Crystal	Symmetry	System	Functional	Remark	Result	observed
Sn4SiGe3	R3m	+1.5% uniaxial strain along [0001]	MACE-MPA-0 (machine-learned potential)	-	atomic volume 28.7 A^3/atom	-
HfZr2SnTe8	P2/m	-	rVV10	-	formation enthalpy -0.61 eV atom⁻¹	-
CaCoRuGe₂ (calcium cobalt ruthenium germanide)	I-4m2	[001] axis strained uniaxially by +0.8%	SCAN+rVV10	-	computed bandgap energy 0.00 eV	-
Al-Ni compound AlNi	C2/m	(001)-plane biaxial strain: +3%	MEAM (force field)	doubtful: it relaxed to a cell whose proportions differ from the given one's by over 8%	E(ε) − E(0) 17.44 meV atom⁻¹; average in-plane normal stress (+ tensile, − compressive) 6.679 GPa	-
RbKCu₂C₄ (rubidium potassium copper carbide)	P-4m2	at a pressure of 4 GPa	hybrid DFT (HSE06)	-	average electron effective mass 0.35 m0	-
sodium hydroselenide (NaHSe)	P4/nmm	-	rev-vdW-DF2	doubtful: two programs disagree under rev-vdW-DF2	computed minimum direct band gap 2.319 eV	-
C₂H₆Hg	P2₁/c	-	HSE06+D3	-	ρ_calc 3.788 g/cm³; nearest-neighbor distance averaged over all atoms 1.204 angstrom; lattice constant a 7.438 angstrom; b lattice parameter 7.905 angstrom; c-axis length 7.831 angstrom; β angle of the conventional unit cell 118.5 °	-
Sr-Ag-Al compound Sr₂AgAl	P2₁/m	-	DFT (PBEsol)	-	lowest zone-center optical phonon frequency (negative if imaginary) 56.05 cm-1	-
CrHgO₂ (chromium mercury oxide)	R-3m	FM configuration	DFT (PBEsol)	-	atomic volume 13.2 A^3/atom	-
CdHg3Zn3Te7	R3m	-	PET-MAD-S 1.6 (machine-learned potential)	-	atomic volume 32.4 A^3/atom	-
Mn-Au-Cu compound MnAu₉Cu₂	P4/mmm	-	PBEsol+SOC	-	average DOS within approximately ±0.4 eV of the Fermi level 0.388 states/eV per atom; largest on-site spin moment 4.016 Bohr magnetons; maximum absolute local orbital moment 0.020 Bohr magnetons	-
Ga₄GeSb₂Se	I-42m	-	hybrid DFT (HSE06)	-	computed minimum direct band gap 0.633 eV; harmonic mean of the directional hole effective masses 0.102 m0	-
magnesium monosulfide (MgS)	P6₃mc	-	DFT (PBEsol)	without LO-TO splitting	highest phonon wavenumber at q = 0 (without LO–TO splitting) 411 cm-1	MgS (Fm-3m): highest zone-centre phonon = 240 cm⁻¹ (infrared spectroscopy)
caesium hexafluorohafnate (Cs₂HfF₆)	Fm-3m	-	DFT (PBEsol)	-	atomic volume 21.5 A^3/atom	Cs2HfF6 (P-3m1): volume = 19.65 Å³/atom (diffraction)
TiNiGe₄ (titanium nickel germanide)	F222	-	HSEsol+SOC	-	atomic volume 15.1 A^3/atom	-
NaScBi₂O₆ (sodium scandium bismuth oxide)	R3	-	DFT (r2SCAN)	-	average electron effective mass 0.51 m0	-